Ni5Fe2V (Fmm2); DFT (r2SCAN); V/N: 11 Å3/atom
Al3Pt2RhZr3 (P-62m); DFT (r2SCAN); V/N: 18 Å3/atom
Zn3Pd12Ni (P4/mmm); DFT (r2SCAN); V/N: 14 Å3/atom
Pu3CeI8 (C2/m); r2SCAN+rVV10; V/N: 41 Å3/atom
Ti2SrBa2O7 (I4/mmm); DFT (r2SCAN); V/N: 14 Å3/atom
La3Mg2Bi6 (C2/m); r2SCAN+rVV10; V/N: 32 Å3/atom
TiNi2Zn3 (Fd-3m); DFT (r2SCAN); V/N: 13 Å3/atom
ordered ScAs0.75P0.25 (Cmmm); DFT (r2SCAN); V/N: 20 Å3/atom
OsBa2H6 (Fm-3m); DFT (r2SCAN); V/N: 15 Å3/atom
K3SiF7 (P4/mbm); DFT (r2SCAN); V/N: 15 Å3/atom
Al2PtBr4Cl4 (C2/m); r2SCAN+rVV10; V/N: 29 Å3/atom
Zn11Sc (I41/amd); DFT (r2SCAN); V/N: 15 Å3/atom
La7Ag3 (P63mc); DFT (r2SCAN); V/N: 33 Å3/atom
Ag5IO6 (R-3c); DFT (r2SCAN); V/N: 14 Å3/atom [lab value: volume 13.63 Å³/atom (diffraction)]
MgSiTeO6 (P-31c); DFT (r2SCAN); V/N: 10 Å3/atom
Co2CuBaF8 (P-1); r2SCAN+U; V/N: 15 Å3/atom
BiCa (P63/mmc); r2SCAN+rVV10; V/N: 34 Å3/atom
Au2Ag3Cu2 (Cmmm); DFT (r2SCAN); V/N: 16 Å3/atom
Nb5Ba16N19 (P-1); DFT (r2SCAN); V/N: 21 Å3/atom [lab value: volume 20.94 Å³/atom (diffraction)]
SmTeI (Pmmn); r2SCAN+rVV10; V/N: 40 Å3/atom
C12H14N2O4S (Pc); r2SCAN+rVV10; V/N: 9 Å3/atom
CaCsH2F (P4/mmm); DFT (r2SCAN); V/N: 19 Å3/atom
Ga10PdY2 (I4/mmm); DFT (r2SCAN); V/N: 19 Å3/atom
La6GeS3Cl2 (C2/m); r2SCAN+rVV10; V/N: 26 Å3/atom
ordered Sn0.5Ge0.5Te (Pnma); r2SCAN+rVV10; V/N: 34 Å3/atom
BiZn2Pd5Ca2 (P4/mbm); DFT (r2SCAN); V/N: 18 Å3/atom
GaZnMg (Amm2); DFT (r2SCAN); V/N: 17 Å3/atom
Ag2CO3 (C2/c); DFT (r2SCAN); V/N: 13 Å3/atom [lab value: Ag2CO3 (P21/m): volume 12.57 Å³/atom (diffraction)]
V3Mn4Si (R-3m); DFT (r2SCAN); V/N: 13 Å3/atom
Ga2Rh5Ca2Sb (P4/mbm); DFT (r2SCAN); V/N: 17 Å3/atom
MnLa7Cl12 (R-3); r2SCAN+rVV10; V/N: 32 Å3/atom
SnZnBa4 (C2/c); DFT (r2SCAN); V/N: 47 Å3/atom